Calculations on MgSe4W (P2/c) with DFT (PBEsol) yield an atomic volume of 23.1 Å³ per atom.
Calculations on AuC2Cs (P42/mmc) with PET-OMat-S+D3(BJ) (machine-learned potential) (remark: without LO-TO splitting) yield a highest Γ-point phonon frequency of 1979 cm-1. As measured, AuC2Cs (P4/mmm) has a highest zone-centre phonon of 1993 cm⁻¹ (powder, Raman).
Calculations on Ga3AlAsBi3 (Pmm2) with DFT (PBEsol) yield a compression modulus of 47 GPa.
Calculations on Sr2InBi5 (Cmmm) with BLYP yield a near-Fermi-level density of states (DOS, window half-width ≈ 0.2 eV) of 0.693 states/eV per atom and a total-energy difference E − E_I4/mmm of 9.55 meV per atom.
With MACE-MPA-0 (machine-learned potential), we obtain for BiFeO6Tl2 (R3) (remark: not the ground state) a wavenumber of the lowest-lying optical phonon at the Brillouin zone centre (negative if imaginary) of 67.23 cm-1.
With TM, we obtain for Ag2HgS2Se2Sn (Cm) a configurational energy (Fmm2 ordering taken as zero) of -1.699 meV per atom.
Calculations on tetragonal CHN with HSE06+D3 (remark: doubtful: two programs disagree under rVV10) yield an atomic volume of 13.9 Å³ per atom.
With hybrid DFT (HSE06), we obtain for CNTiZr (R3m) ([1-100] axis strained uniaxially by -0.8%) a near-Fermi-level density of states (DOS, window half-width ≈ 0.2 eV) of 0.240 states/eV per atom and an average band velocity magnitude at E_F of 8.150 10⁵ m/s.